Simulation summary

compound	space group	system	functional	remark	result	experimental value
rhombohedral GaBNSb	R3m, #160	-	PET-OMat-S (machine-learned potential)	doubtful: it includes the strain energy of another functional's geometry	heat of formation 0.06 eV atom⁻¹	-
orthorhombic intermetallic Fe2PtNi5	Pmmm, #47	(100) biaxial strain, ε = -3.6%	PBEsol	-	D(E) averaged from about 0.2 eV below to about 0.2 eV above EF 0.833 states/eV per atom; degree of spin polarisation around EF -57.38 %; highest spin magnetic moment among all atomic sites 2.853 Bohr magnetons; mean in-plane normal stress in the tension-positive convention -13.64 GPa	-
monoclinic CaTlInN2 (calcium thallium indium nitride)	Cm, #8	-	PW91	-	calculated VBM–CBM gap 0.33 eV	-
WZ GaAs	-	-	SCAN	-	volume per atom 22.7 Å^3/atom	GaAs (F-43m): volume = 22.59 Å³/atom (diffraction)
cubic perovskite KCdF3	-	-	r2SCAN	doubtful	reciprocal of the direction-averaged inverse hole effective mass 1.008 m_0	-
orthorhombic Cu3In5Sn3Sb (copper indium tin antimonide)	Amm2, #38	ε_[010] = +1.6%, uniaxial	PBEsol	-	a 4.460 Å; b-axis lattice constant 9.448 Å; cell parameter along the c axis 13.30 Å; theoretical density 7.365 g/cm³; mean nearest-neighbour distance 2.735 Å; minimum distance from In to its nearest neighbors 2.691 Å	-
trigonal WTaS3Se	P3m1, #156	lattice fixed to that of WReS3Se	PBE+D3(BJ)	-	D(E) averaged from about 0.2 eV below to about 0.2 eV above EF 0.534 states/eV per atom	-
WMoS4	P-3m1	-3% biaxial strain in the (0001) plane, other dimensions held	CHGNet 0.3.0+D3(BJ) (machine-learned potential)	-	ΔE vs. the undeformed cell 26.22 meV atom⁻¹; mean in-plane normal stress in the tension-positive convention -7.955 GPa	-